Calculated properties

CsBa2PI2 (P-6m2)
functional: GW (G₀W₀@PBEsol)
calculated band gap Eg: 2.0 eV

Au5CuSn6 (P-3m1), (0001) plane strained biaxially by -1.6%
functional: r2SCAN meta-GGA
remark: doubtful
energy relative to the unstrained structure: 6.089 meV/atom

LiIO3 (P63), (0001) plane strained biaxially by +2%
functional: HSE06@PBE
calculated direct gap Eg,dir: 5.242 eV

MnCo4Ni3 (P-4m2)
functional: PET-OMat-S (machine-learned potential)
lowest ω_opt(Γ) (< 0 if imaginary): 151.4 cm⁻¹

Li2InSn (Fm-3m), with the lattice vectors of Li2InPb
functional: DFT (PBEsol)
lowest ω_opt(Γ) (< 0 if imaginary): 71.07 cm⁻¹

PtAgCuAl (Pmmm)
functional: AM05
average volume per atom: 14 Å³/atom

CoSi2 (I4/mmm)
functional: DFT-LDA
average volume per atom: 11 Å³/atom
observed: CoSi2 (Fm-3m): volume = 12.87 Å³/atom (diffraction)

SnPbGeSi (Pmm2)
functional: PW91
calculated band gap Eg: 0.0 eV

VNbC2 (P-6m2), (0001) plane strained biaxially by -1%
functional: DFT (PBEsol)
calculated band gap Eg: 0.0 eV

BiNiO3 (R3c), (0001) plane strained biaxially by +1%
functional: PET-OMAD-S (machine-learned potential)
average volume per atom: 11 Å³/atom

Ni2Ge3 (P-3m1)
functional: r2SCAN meta-GGA
DOS near EF (about ±0.2 eV): 0.529 states/eV per atom

Pb2GeSi5 (Cm)
functional: PET-OMat-S (machine-learned potential)
average volume per atom: 25 Å³/atom

GeSi5 (P3m1)
functional: DFT-LDA
average volume per atom: 20 Å³/atom

NbMoO4, sheet, +2.4% biaxial strain in its plane
functional: DFT-LDA
work function φ: 7.6 eV

Sr2PbSnO6 (P4/mmm)
functional: rSCAN
calculated direct gap Eg,dir: 1.145 eV

Ni2AsBr (P3m1), at 4 gigapascals
functional: rVV10
magnetic moment per atom: 0.3 μB per atom

NbCo6Ge6 (P6/mmm)
functional: MACE-MPA-0 (machine-learned potential)
lowest ω_opt(Γ) (< 0 if imaginary): -38.96 cm⁻¹

KBiZr2O6 (C2/m), +1.5% biaxial strain in the (010) plane, other dimensions held
functional: DFT (PBE)
conduction-band effective mass: 1.28 m_e

NaCl-type SnAs
functional: r²SCAN+D3(BJ)
average volume per atom: 23 Å³/atom

FeNbS4 (P-6m2)
functional: PBE+D3(BJ)
density: 4.482 g cm⁻³
⟨dNN⟩: 2.365 angstrom
lattice parameter along the a axis: 3.229 angstrom
c-axis lattice parameter: 11.36 angstrom
average Nb-site bond length (6 nearest neighbors): 2.451 angstrom

wurtzite GaP (P63mc), +1.5% biaxial strain in the (0001) plane
functional: DFT (PBEsol)
remark: doubtful
static dielectric constant ε0: 13
observed: unstrained GaP (zincblende, F-43m): static permittivity = 11.1 (300 K)

Pt (Fm-3m)
functional: revPBE
average volume per atom: 16 Å³/atom
observed: volume = 15.08 Å³/atom (diffraction)

Al2SeS, sheet, with the lattice vectors of Ga2SeS
functional: DFT (PBEsol)
⟨dNN⟩: 2.394 angstrom
out-of-plane distance between the outermost atoms: 4.803 angstrom
average Al-site bond length (4 nearest neighbors): 2.441 angstrom

Zn4Se3Te (P3m1)
functional: r²SCAN+D3(BJ)-ATM
directional harmonic mean hole mass ⟨1/mh*⟩⁻¹: 0.313 m_e